Simulation summary

orthorhombic ZrSiO<sub>4</sub> (space group Cmmm, no. 65)
functional: LAK
volume per atom: 10 Å³/atom
observed: ZrSiO4 (I41/amd): volume = 10.97 Å³/atom (diffraction)